Ca1 Ga1 Ni2 Si1 in I4mm | PET-OMat-S (machine-learned potential) | volume per atom: 16 Å³/atom
Mo1 S6 Sn2 in R-3, -1% uniaxial strain along [0001] | rev-vdW-DF2 | volume per atom: 22 Å³/atom
O5 Ti1 W1 in Pmn2$_{1}$ | RPBE | volume per atom: 14 Å³/atom
ZnO in F-43m, +0.8% uniaxial strain along [111] | rigid-ion Morse (force field) | volume per atom: 12 Å³/atom [experiment: unstrained ZnO (P63mc): volume 11.80 Å³/atom (diffraction)]
O6 Sr2 Te1 Zn1 in I4/m | MACE-MPA-0 (machine-learned potential) | volume per atom: 13 Å³/atom
21R-SiC, +0.8% biaxial strain in the (0001) plane | PET-OMat-S (machine-learned potential) | volume per atom: 11 Å³/atom [experiment: unstrained SiC (P3m1): volume 10.35 Å³/atom (diffraction)]
Nb2 Re1 S8 W1 in Pmm2 | GFN1-xTB (tight binding) (remark: doubtful: it relaxed to a cell whose proportions differ from the given one's by over 8%) | volume per atom: 16 Å³/atom
ferroelectric orthorhombic ZrO$_{2}$ | DFT-LDA | volume per atom: 11 Å³/atom [experiment: volume 11.28 Å³/atom (diffraction)]
Ag4CuAl5 in P-6m2 | DFT (PBEsol) | volume per atom: 16 Å³/atom
Br1 Cl1 Cr2 Na6 O8 in P4mm | DFT (PBE) | volume per atom: 17 Å³/atom
SiS2 in P21/c, +1% biaxial strain in the (100) plane | revPBE+D3(BJ) | volume per atom: 21 Å³/atom [experiment: unstrained SiS2 (I-42d): volume 21.34 Å³/atom (diffraction)]
CuAl in P-6m2 | DFT (PBE) | volume per atom: 14 Å³/atom [experiment: CuAl (C2/m): volume 14.03 Å³/atom (diffraction)]
W4S4Se3Te in Pm | rev-vdW-DF2 | volume per atom: 20 Å³/atom
alpha-Tl, +1% biaxial strain in the (0001) plane | PW91 (remark: doubtful: the k-mesh, or the interpolation on it, may be too coarse) | volume per atom: 31 Å³/atom [experiment: unstrained Tl (P63/mmc): volume 28.04 Å³/atom (5 K, diffraction)]
CsCl-type TlI in Pm-3m | CHGNet 0.3.0 (machine-learned potential) | volume per atom: 38 Å³/atom [experiment: volume 36.99 Å³/atom (diffraction)]
As4 Cd2 Ge1 Sn1 in I-4 | DFT (r2SCAN) | volume per atom: 27 Å³/atom
Ge1 Li4 O10 Si1 Ti2 in P-4m2 | DFT (PBEsol) | volume per atom: 10 Å³/atom
Ca1 Cd1 Fe5 Zn5 in P3m1 | DFT (PBEsol) | volume per atom: 15 Å³/atom
Li2 Nb1 O4 Zn1 in P-6m2 | DFT (PBE) | volume per atom: 11 Å³/atom
C3 N1 Nb4 in Pm-3m | DFT (PBEsol) | volume per atom: 11 Å³/atom
Br2 Cs1 I1 Pb1 in P4/mmm, -1.6% uniaxial strain along [110] | DFT (PBEsol) | volume per atom: 43 Å³/atom
CuPt-ordered GaP$_{0.5}$As$_{0.5}$ in R3m | PBE+D3 | volume per atom: 22 Å³/atom
Ba1 O6 Pb1 Zr2 in Pmm2, -3% biaxial strain in the (001) plane | SevenNet-0 (machine-learned potential) | volume per atom: 15 Å³/atom
Fe2PtNi5 in Pmmm, -2% biaxial strain in the (001) plane | DFT (PBE) | volume per atom: 12 Å³/atom
PdMoTe4 in P-3m1 | rev-vdW-DF2 | volume per atom: 25 Å³/atom
B2 Mo3 P2 W3 in Amm2 | PET-MAD-S 1.6 (machine-learned potential) | volume per atom: 13 Å³/atom
C1 Ta1 in P6$_{3}$/mmc | PET-OMAD-S (machine-learned potential) | volume per atom: 13 Å³/atom [experiment: C1 Ta1 (Fm-3m): volume 11.04 Å³/atom (diffraction)]
Nb1 Sn2 in Fddd, -1.2% uniaxial strain along [001] | DFT (PBEsol) | volume per atom: 22 Å³/atom [experiment: unstrained Nb1 Sn2 (Fddd): volume 22.12 Å³/atom (diffraction)]
Li1 Nb1 O2 in P6$_{3}$/mmc, at 4.5 GPa | DFT (r2SCAN) | volume per atom: 9 Å³/atom [experiment: Li1 Nb1 O2 (P63/mmc) at ambient pressure: volume 9.66 Å³/atom (diffraction)]
zinc blende AlN, +0.8% uniaxial strain along [111] | MACE-MPA-0 (machine-learned potential) | volume per atom: 11 Å³/atom [experiment: unstrained AlN (P63mc): volume 10.43 Å³/atom (diffraction)]
Al1 Ga1 In2 N4 in Ama2 | PET-OMat-S (machine-learned potential) | volume per atom: 13 Å³/atom
Hf1 O9 Pb3 Zr2 in Cmmm | SevenNet-l3i5 (machine-learned potential) | volume per atom: 15 Å³/atom